DFT results

Calculations on chalcopyrite-type LiPN₂ (at 15 GPa) with PBEsol (remark: without LO-TO splitting) yield a highest zone-center phonon of 1081 cm⁻¹.

With PBE, we obtain for MgCu2-type SrAl₂ (remark: without LO-TO splitting) a highest zone-center phonon of 282 cm⁻¹.

With PBEsol, we obtain for rock-salt LaSe (remark: without LO-TO splitting) a highest zone-center phonon of 188 cm⁻¹.

Calculations on rock-salt YSe [Fm-3m] with PBE (remark: without LO-TO splitting) yield a highest zone-center phonon of 200 cm⁻¹.

Calculations on HfTiN [#31] with PBEsol (remark: without LO-TO splitting) yield a highest zone-center phonon of 600 cm⁻¹.

With PBEsol, we obtain for wurtzite ZnSe (at 1 GPa) (remark: without LO-TO splitting) a highest zone-center phonon of 220 cm⁻¹. As measured, ZnSe (zinc blende, F-43m) at ambient pressure has a highest zone-centre phonon of 205 cm⁻¹ (powder, 300 K, Raman scattering).

Calculations on rutile-type RuO₂ with MACE-MPA-0 (machine-learned potential) (remark: without LO-TO splitting) yield a highest zone-center phonon of 571 cm⁻¹. When it is measured, the highest zone-centre phonon is 716 cm⁻¹ (rutile, single crystal, B2g, highest of Raman-active modes only, Raman scattering).

Calculations on ScAlP₂ [#156] with PET-MAD-S 1.6 (machine-learned potential) (remark: without LO-TO splitting) yield a highest zone-center phonon of 392 cm⁻¹.

Calculations on NaNCO [#160] (at 2 GPa) with PBEsol (remark: without LO-TO splitting) yield a highest zone-center phonon of 2292 cm⁻¹.

With PBEsol, we obtain for Sr₂HgN₂ [#139] (remark: without LO-TO splitting) a highest zone-center phonon of 607 cm⁻¹.

Calculations on cubic double perovskite Ba₂ZnWO₆ with PBEsol (remark: without LO-TO splitting) yield a highest zone-center phonon of 810 cm⁻¹. Experimentally, Ba2ZnWO6 (Fm-3m) has a highest zone-centre phonon of 822 cm⁻¹ (powder, Raman).

With MACE-MPA-0 (machine-learned potential), we obtain for Au₂BiSn [#187] (remark: without LO-TO splitting) a highest zone-center phonon of 134 cm⁻¹.